Computed values

Crystal	Symmetry	System	Theory	Remark	Atomic volume [Å³ per atom]	observed
orthorhombic YPd	No. 63	-2.4% uniaxial strain along [010]	OFR2	-	21.6	-
orthorhombic Sr2Pd2Ag	No. 71	-	PBEsol	-	23.6	-
tetragonal Sr2CaLaIr	No. 123	-	HSE06	-	40.6	-
monoclinic HgZnCdSe3	No. 9	+1% uniaxial strain along [010]	PBEsol	-	26.3	-
sudovikovite (platinum diselenide)	-	-	LDA	doubtful: it relaxed to a cell whose proportions differ from the given one's by over 8%	19.3	volume 20.18 Å³/atom (diffraction)
tetragonal Pt2InSn	No. 123	-	LAK	-	19.1	-
SrPd2In5	Immm	-	PBEsol	-	23.0	-
orthorhombic BaAgP	No. 63	-	r2SCAN	-	26.2	BaAgP (P63/mmc): volume 25.76 Å³/atom (diffraction)
monoclinic indium disilicate	No. 12	-0.8% uniaxial strain along [010]	r2SCAN	-	12.0	unstrained In2Si2O7 (C2/m): volume 11.89 Å³/atom (300 K, diffraction)
half-Heusler ZrCoAs	-	-1.2% biaxial strain in the (001) plane	HSE06	-	15.7	-
rhombohedral CdInAsS	No. 160	-1.5% uniaxial strain along [0001]	HSE06	-	26.9	-
Nb2CSb MAX phase	No. 194	-	HSE06	-	15.7	-
orthorhombic NbNi2	No. 71	-	TM	-	12.7	-
hexagonal Ni5In	No. 189	-	HSE06	doubtful	12.5	-
CuGe2P3	Imm2	-	r2SCAN	-	19.1	-
tetragonal BaCuGaGe2	No. 119	-	PBEsol	-	20.5	-
hexagonal WTiRu6	No. 187	-	HSE06	-	13.8	-
monoclinic MgPd2Au	No. 12	-	HSE06	-	15.9	-
Nb2CuAl	I4/mmm	-	PBEsol	-	15.4	-
rhombohedral V4Mo	No. 166	at 12 GPa	rev-vdW-DF2	-	13.0	-
KGaSnS4	I-4	-	PET-MAD-S 1.6 (machine-learned potential)	-	28.3	-
orthorhombic ordered In0.5Ga0.5BSb2	No. 38	-	HISS	-	24.0	-
trigonal Mo3SnS7Se	No. 156	-	r2SCAN+D3(BJ)	-	19.3	-
rhombohedral PdMg	No. 166	-	r2SCAN	-	15.7	PdMg (Pm-3m): volume 15.78 Å³/atom (diffraction)